{"compound": "TiHfCAs", "space_group": "P4/mmm", "method": "SevenNet-0 (machine-learned potential)", "formation energy per atom [eV per atom]": -0.40}
{"compound": "GaAlBa", "space_group": "P-6m2", "method": "DFT (PBEsol)", "room-temperature resistivity [micro-ohm cm]": 114.7}
{"compound": "C49 TiSi2", "space_group": "Cmcm", "method": "vdW-DF-cx", "density of states within about 0.2 eV of the Fermi energy [states/eV per atom]": 0.266}
{"compound": "Cu3Au-type Cu3Pt", "method": "PW91", "theoretical E_gap [eV]": 0.00, "observed": "band gap = 0 eV (ordered L1_2, metallic, no gap)"}
{"compound": "PbSb2O6-type calcium metaantimonate", "method": "DFT (PBEsol)", "V/N [Å³/atom]": 13.4, "observed": "volume = 13.27 Å³/atom (294 K, diffraction)"}
{"compound": "hexagonal Li3Sb", "space_group": "P63/mmc", "method": "GW (G₀W₀@PBEsol)", "theoretical E_gap [eV]": 1.11, "observed": "band gap = 1.0 eV (hexagonal, n-type photocathode)"}
{"compound": "HfTi3N2", "space_group": "Amm2", "method": "DFT (PBEsol)", "a-axis length [Å]": 3.064, "lattice constant b [Å]": 6.946, "cell length c [Å]": 7.218, "crystal density [g cm⁻³]": 7.568, "avg. NN distance r_NN [Å]": 2.089}
{"compound": "NaCl-type barium monosulfide", "system": "P = 1.5 GPa", "method": "revTPSS", "V/N [Å³/atom]": 31.9, "observed": "BaS (Fm-3m) at ambient pressure: volume = 32.58 Å³/atom (diffraction)"}
{"compound": "K2CaF4", "space_group": "I4/mmm", "method": "SevenNet-l3i5 (machine-learned potential)", "remark": "without LO-TO splitting", "highest optical phonon frequency at Γ [cm-1]": 414}
{"compound": "ordered Na0.75Li0.25Cl", "space_group": "Pm-3m", "method": "DFT (r2SCAN)", "remark": "doubtful: the cell and its end members may not have kept one structure", "mixing energy relative to NaCl and LiCl in the Fm-3m structure [meV/atom]": 23.04}
{"compound": "YSc3N", "space_group": "Pm-3m", "method": "PET-MAD-S 1.6 (machine-learned potential)", "V/N [Å³/atom]": 19.9}
{"compound": "CuAlIrRu", "space_group": "P3m1", "method": "DFT (PBEsol)", "B_0 [GPa]": 225}
{"compound": "L12 Pt3Sn", "space_group": "Pm-3m", "method": "DFT (r2SCAN)", "density of states within about 0.2 eV of the Fermi energy [states/eV per atom]": 0.278, "average Fermi velocity [10⁵ m/s]": 3.259, "directionally averaged bare plasma frequency [eV]": 2.358, "(ρλ)_avg over directions [10⁻¹⁶ Ω m²]": 31.58}
{"compound": "B2 AuLu", "method": "DFT (PBEsol)", "remark": "without LO-TO splitting", "highest optical phonon frequency at Γ [cm-1]": 91}
{"compound": "zinc-blende CdS", "space_group": "F-43m", "system": "at 2 GPa", "method": "SCAN", "directionally averaged hole effective mass (harmonic mean) [m_0]": 0.336, "observed": "CdS (phase not stated) at ambient pressure: hole mass = 0.8 m_e (weighted average)"}
{"compound": "IrCu2Nb", "space_group": "P4/mmm", "system": "with the lattice vectors of NbRu2Ir", "method": "DFT (PBEsol)", "phonon-induced electrical resistivity parallel to the basal plane at 300 K [micro-ohm cm]": 32.34, "phonon-limited resistivity along the c axis at 300 K [micro-ohm cm]": 72.49, "electron-phonon coupling strength λ": 0.830, "mean free path l_e of conduction electrons at 300 K [nm]": 2.310}
{"compound": "Ag3RbBr4", "space_group": "Pm-3m", "method": "DFT (r2SCAN)", "theoretical E_gap [eV]": 1.39}
{"compound": "AlIn2P3", "space_group": "I-4m2", "method": "GFN1-xTB (tight binding)", "V/N [Å³/atom]": 24.6}
{"compound": "SnSi5", "space_group": "I-4m2", "method": "DFT-LDA", "minimum optical phonon frequency ω_min at the Γ point (imaginary modes negative) [cm-1]": 78.77}
{"compound": "antifluorite Na2Se", "space_group": "Fm-3m", "system": "at 1 GPa", "method": "PET-OMat-S (machine-learned potential)", "isotropic average of the lattice thermal conductivity tensor at 300 K [W/m·K]": 4.660, "mean κ_lat of the monoisotopic crystal at T = 300 K [W/m·K]": 4.715}
{"compound": "AlScAs2", "space_group": "P3m1", "method": "DFT (PBEsol)", "minimum optical phonon frequency ω_min at the Γ point (imaginary modes negative) [cm-1]": 45.61, "isotropic average of the lattice thermal conductivity tensor at 300 K [W/m·K]": 5.101, "lattice contribution to the thermal conductivity normal to the c axis at 300 K [W/m·K]": 5.964, "c-axis phonon thermal conductivity κ_ph at T = 300 K [W/m·K]": 3.375, "mean κ_lat of the monoisotopic crystal at T = 300 K [W/m·K]": 5.101, "average high-frequency dielectric constant": 9.909}
{"compound": "rocksalt strontium monotelluride", "space_group": "Fm-3m", "method": "hybrid DFT (HSE06)", "theoretical E_gap [eV]": 2.47, "observed": "smallest direct gap = 3.6 eV (optical spectroscopy)"}
{"compound": "GaScYN3", "space_group": "P3m1", "method": "rVV10", "directionally averaged hole effective mass (harmonic mean) [m_0]": 0.640}
{"compound": "Ru2Si", "space_group": "P-62m", "method": "DFT (PBEsol)", "B_0 [GPa]": 272}